compound	symmetry	case	method	remark	result	lab value
δ-GaSe	P6<sub>3</sub>mc	-	PBE+D3(BJ)	-	volume 24.5 Å3/atom	volume 24.41 Å³/atom (diffraction)
KLaHfTiO6	Pmm2	+2.4% biaxial strain in the (100) plane	MACE-MPA-0 (machine-learned potential)	-	elastic strain energy 10.54 meV atom⁻¹; direction-averaged in-plane stress σ<sub>ip</sub> (positive for tension) 4.812 GPa	-
ordered MgBr<sub>1.5</sub>I<sub>0.5</sub>	P3m1	3 GPa	r²SCAN+rVV10	-	calculated band gap 3.83 eV	-
α-Zr	P6<sub>3</sub>/mmc	biaxially strained by +3% in the (10-10) plane, cell otherwise fixed	PET-OMat-S (machine-learned potential)	without LO-TO splitting	top zone-centre optical mode 104 cm-1	-
hexagonal BN	-	-2.25% (0001) biaxial strain	rev-vdW-DF2	-	volume 8.5 Å3/atom	unstrained BN (P63/mmc): volume 9.04 Å³/atom (diffraction)
WMoSSe3	P3m1	+2% uniaxial strain along [11-20]	PBE+D3(BJ)	doubtful	effective mass of electrons 0.73 m_0	-
ordered ZnS<sub>0.25</sub>Se<sub>0.75</sub>	P-6m2	-	r2SCAN	-	lowest zone-center optical phonon frequency (negative if imaginary) -102.9 cm-1	-
CdNi<sub>3</sub>O<sub>4</sub>	Pm-3m	+0.5% uniaxial strain parallel to [111]	CHGNet 0.3.0 (machine-learned potential)	-	volume 10.7 Å3/atom	-
Zn2ZrTiO6	C2/m	+2% biaxial strain in the (001) plane	HSEsol	-	calculated minimum direct band gap 4.154 eV	-
thortveitite-type Ge<sub>2</sub>In<sub>2</sub>O<sub>7</sub>	C2/m	3 GPa	revPBE	-	hole conductivity effective mass (directional harmonic mean) 1.327 m_0	-
MgLaLuGe2	Cmmm	-	PBE	doubtful: it includes the strain energy of another functional's geometry	heat of formation -0.70 eV per atom	-
HfMoSe2Te2	-	2D sheet	PET-OMat-S (machine-learned potential)	-	heat of formation -0.62 eV per atom	-
TiHf2TaSi4	Pmmm	-	r2SCAN	-	density of states N(E) averaged over approximately E<sub>F</sub> ± 0.2 eV 0.487 states/eV per atom	-
FePt<sub>3</sub>	P4/mmm	+1% (001) biaxial strain	EAM (force field)	-	elastic strain energy 2.216 meV atom⁻¹; direction-averaged in-plane stress σ<sub>ip</sub> (positive for tension) 2.519 GPa	-
La2RuAlO6	P4/mmm	-	PBE	-	heat of formation -2.66 eV per atom	-
Pt3TeSe5	P3m1	-	LDA	-	heat of formation -0.33 eV per atom	-